[DFT-r2SCAN] beta-Y2Si2O7, temperature: 300: c-axis κ_lat at 300 K from first-principles Boltzmann transport (r²SCAN) = 8.28 W/(m·K), ratio of lattice thermal conductivity to coefficient of linear thermal expansion at 300 K (r2SCAN) = 4.82 MW/m; vs lab value: thermal conductivity = 6.3 W/(m K) (polycrystal, 295 K, steady-state thermoreflectance)
[DFT-r2SCAN] ZrTi3N3 in C2/m: enthalpy of formation = -1.7 eV/atom
[DFT-r2SCAN] schiavinatoite (NbBO4): enthalpy of formation = -2.8 eV/atom
[DD-r2SCANH with spin-orbit coupling] trigonal LaSbSiO6 in P312, no. 149: calculated band gap Eg = 7.2 eV
[DFT-HSE06] trigonal GaN in P3m1, no. 156: calculated lowest direct bandgap = 2.11 eV, density = 6.02 g/cc, decomposition energy (negative if stable) = 172 meV/atom; vs lab value: GaN (2H, P63mc): band gap = 3.39 eV (direct); GaN (zincblende, wurtzite): density = 6.1 g/cm³ (300 K)
[r2SCAN+rVV10] tetragonal ZnGa2GeN4 in I-42m, no. 121, temperature: 300: c-axis κ_lat at 300 K from first-principles Boltzmann transport (r²SCAN) = 95.75 W/(m·K), relative increase in κph at T = 300 K with all elements monoisotopic (r²SCAN including dispersion forces) = 11.2 %
[DFT-r2SCAN] rhombohedral Ti6NbN7 in R-3, no. 148, NM calculation: volume per atom = 10 Å^3/atom
[r2SCAN+rVV10] tetragonal Y2Bi3Te (001) surface in P4/nmm, no. 129: surface energy = 0.6 J m⁻²